DFT results

## ordered W0.4Mo0.6 in C2/m, monoclinic, under uniaxial strain of +1% in the [001] direction
PBE results
density of states N(E) averaged over approximately EF ± 0.2 eV: 0.575 states/eV per atom
E_strain: 1.490 meV/atom
tension-positive uniaxial stress: 2.850 GPa

## KNa2NiO3 in Cmcm, orthorhombic
PBE+U results
magnetic moment per atom: 0.0 Bohr magnetons per atom

## ZrTiSi2 in Pmmm, at 16 GPa
PBEsol results
density of states N(E) averaged over approximately EF ± 0.2 eV: 0.474 states/eV per atom
mean Fermi velocity ⟨vF⟩: 5.305 10⁵ m/s

## Mo2ReS8Ti in P3m1, trigonal
rev-vdW-DF2 results
magnetic moment per atom: 0.0 Bohr magnetons per atom

## BiSb3Se3Te3 in Cm, monoclinic
PET-OMAD-S (machine-learned potential) results
remark: doubtful: it includes the strain energy of another functional's geometry
ΔEf: -0.1 eV per atom

## BC2N in Pmm2, +4.5% uniaxial strain along [010], other dimensions held
LDA results
E_strain: 31.33 meV/atom
tension-positive uniaxial stress: 36.58 GPa

## Pb3S2Se in P-3m1, trigonal
PBEsol results
lowest ω_opt(Γ) (< 0 if imaginary): 29.65 cm⁻¹

## Sb2Te3, two-dimensional (2D) nanosheet, in-plane εxx = εyy = -3%
LDA results
calculated band-gap energy: 0.8 eV

## Ge3Si3N8 in R-3m
PBEsol results
mean atomic volume: 9 Å³ per atom

## In2MgO6Si in P-6m2, hexagonal
PBE results
conduction-band effective mass: 0.18 mₑ

## InAl4P5 in R3m, -2% uniaxial strain along [0001]
SCAN results
calculated minimum vertical band gap: 2.393 eV

## BiTeI, sheet, +0.75% biaxial strain in its plane
LDA results
remark: without LO-TO splitting
highest-frequency Γ mode without LO–TO splitting: 161 cm⁻¹

## wurtzite FLi, external pressure of 6 GPa
SevenNet-l3i5 (machine-learned potential) results
enthalpy difference with respect to the B1 phase: 53.43 meV/atom

## TaZn2 in Fd-3m, cubic, under uniaxial strain of -0.5% in the [111] direction
PET-OMat-S (machine-learned potential) results
E_strain: 0.239 meV/atom
tension-positive uniaxial stress: -1.053 GPa

## CaSe2 in I4/mmm, tetragonal, under uniaxial strain of +3% in the [001] direction
rVV10 results
lowest ω_opt(Γ) (< 0 if imaginary): 30.94 cm⁻¹

## ordered Mg0.5Zn0.5Se in R3m, rhombohedral, external pressure of 6 GPa
PBEsol+D3(BJ) results
mean atomic volume: 22 Å³ per atom

## HfPPtSi in P4/nmm, tetragonal
r2SCAN results
density of states N(E) averaged over approximately EF ± 0.2 eV: 0.416 states/eV per atom

## HfTi4Se10 in P-3m1, +0.8% biaxial strain in the (0001) plane
PBE+D3(BJ) results
lattice constant a: 3.563 Å
c: 29.26 Å
density: 5.986 g/cm3
mean nearest-neighbor separation: 2.575 Å
shortest Ti nearest-neighbour distance: 2.557 Å
largest Ti–ligand distance in the first coordination shell: 2.559 Å

## Sr3AsBi in Pm-3m, at 3 GPa
PBEsol results
calculated band-gap energy: 0.0 eV

## GePdPtSi in Pmn21, orthorhombic
PBEsol results
ΔEf: -0.6 eV per atom

## Ca2WTeO8 in I-4, -3% biaxial strain in the (100) plane, other dimensions held
r2SCAN results
directionally averaged hole effective mass (harmonic mean): 2.637 mₑ
average in-plane stress (tensile positive): -6.761 GPa

## zinc-blende SZn in F-43m, cubic, (001) in-plane biaxial strain of -2.4%
GW (G0W0 from LDA) results
calculated minimum vertical band gap: 3.401 eV
observed: unstrained SZn (sphalerite, F-43m): band gap = 3.7 eV (0 K)

## ClHLi6S2 in C2, monoclinic
PBEsol results
conduction-band effective mass: 0.59 mₑ

## zircon LuO4V
PBE0 results
calculated minimum vertical band gap: 5.206 eV
observed: band gap = 3.76 eV (optical absorption)

## Fe in Fm-3m, cubic
PET-OMat-S (machine-learned potential) results
mean atomic volume: 10 Å³ per atom
observed: volume = 11.58 Å³/atom (diffraction)

## HfN2Ta in Amm2, orthorhombic, under uniaxial strain of +3% in the [001] direction
PET-OMat-S (machine-learned potential) results
E_strain: 13.22 meV/atom
tension-positive uniaxial stress: 12.57 GPa

## CoGe2Ni2PtSi2 in Pm, monoclinic
PBEsol results
density of states N(E) averaged over approximately EF ± 0.2 eV: 0.297 states/eV per atom

## ordered Ga2S1.5Te1.5 in Immm, orthorhombic, external pressure of 1 GPa
r2SCAN results
density of states N(E) averaged over approximately EF ± 0.2 eV: 0.392 states/eV per atom

## CdSiF6 in P4/mmm
rev-vdW-DF2 results
density: 3.036 g/cm3
mean nearest-neighbor separation: 1.849 Å
lattice constant a: 4.012 Å
Cd-site bond length averaged over the 4 nearest neighbours: 2.006 Å

## In4AlBN6 in P3m1, at 16 GPa
PBEsol results
lattice constant a: 3.235 Å
c: 15.89 Å
density: 6.702 g/cm3
mean nearest-neighbor separation: 1.902 Å
shortest In nearest-neighbour distance: 2.055 Å
largest In–ligand distance in the first coordination shell: 2.102 Å

## KLiTa2O6 in R3, +2% uniaxial strain along [0001]
PBEsol results
remark: doubtful
directionally averaged hole effective mass (harmonic mean): 1.794 mₑ

## ordered Ge0.25Si0.75O2 in P2/m, monoclinic, fixed SnSi3O8 cell
PBE results
bulk elastic modulus: 170 GPa